{"formula": "trigonal BaMgPd2Zn2", "sg": "P-3m1", "xc": "rSCAN", "remark": "doubtful: it includes the strain energy of another functional's geometry", "E_form [eV/atom]": -0.53}
{"formula": "Ga4AlAs2Bi3", "sg": "Imm2", "case": "on the lattice of Ga4AlAs2Sb3", "xc": "HSE", "D(E) averaged from about 0.2 eV below to about 0.2 eV above EF [states/eV per atom]": 0.007}
{"formula": "CdZn2SSe2", "sg": "Cm", "case": "+3% uniaxial strain along [100]", "xc": "r²SCAN+D3(BJ)-ATM", "calculated energy gap [eV]": 1.45}
{"formula": "rhombohedral BaCrF6", "sg": "R-3m", "case": "at 8 GPa", "xc": "r²SCAN+rVV10", "total magnetic moment per atom [μB per atom]": 0.25}
{"formula": "cubic HLiPd2", "sg": "Fd-3m", "xc": "mBEEF", "E_form [eV/atom]": -0.17}
{"formula": "tetragonal Ge2LaNbO8", "sg": "I-4m2", "xc": "DD-RSH-CAM", "calculated energy gap [eV]": 5.21}
{"formula": "orthorhombic KTe (dipotassium ditelluride)", "sg": "Pbam", "case": "-0.8% biaxial strain in the (001) plane", "xc": "PET-MAD-S 1.6 (machine-learned potential)", "V/N [Å³/atom]": 35.2, "experimental value": "unstrained KTe (P63/mmc): volume = 42.70 Å³/atom (diffraction)"}
{"formula": "monoclinic Nb2S5", "sg": "C2/m", "xc": "PBEsol+DMFT", "maximum dynamically screened moment of a d shell in the paramagnetic state [μ_B]": 0.000, "largest instantaneous d-shell moment m_inst [μ_B]": 1.657}
{"formula": "tetragonal Au2SiY3", "sg": "P4/mmm", "case": "on the lattice of Y3Au2Ga", "xc": "HSE", "D(E) averaged from about 0.2 eV below to about 0.2 eV above EF [states/eV per atom]": 0.473}
{"formula": "tetragonal Ca2OTe", "sg": "P4/nmm", "xc": "rMGGAC", "calculated lowest direct band-gap energy E_dir [eV]": 2.658}
{"formula": "trigonal AsBiO6Sr", "sg": "P312", "case": "+1.2% biaxial strain in the (0001) plane", "xc": "r²SCAN", "frequency of the lowest Γ-point optical mode (negative values denote imaginary frequencies) [cm-1]": 112.2}
{"formula": "tetragonal AgGa2PTe2", "sg": "I-4m2", "xc": "PBE0+SOC", "calculated energy gap [eV]": 1.40}
{"formula": "tetragonal AgCuIn2S4", "sg": "I-4", "case": "at 4 GPa", "xc": "HSE", "V/N [Å³/atom]": 21.8}
{"formula": "1T-hafnium disulfide", "sg": "P-3m1", "case": "+2% uniaxial strain along [1-100]", "xc": "MACE-MPA-0+D3(BJ) (machine-learned potential)", "energy relative to the unstrained structure [meV/atom]": 3.785, "longitudinal stress in uniaxial tension (+) or compression (−) [GPa]": 2.786}
{"formula": "monoclinic BrClI4Lu2", "sg": "Pm", "xc": "HSE06+D3(BJ)", "remark": "doubtful", "reciprocal of the direction-averaged inverse hole effective mass [m_0]": 0.697}
{"formula": "tetragonal AgCuGeHgSe4", "sg": "I-4", "case": "-1% biaxial strain in the (100) plane", "xc": "r²SCAN", "energy relative to the unstrained structure [meV/atom]": 0.805, "mean in-plane stress σ∥ (positive = tensile) [GPa]": -0.534}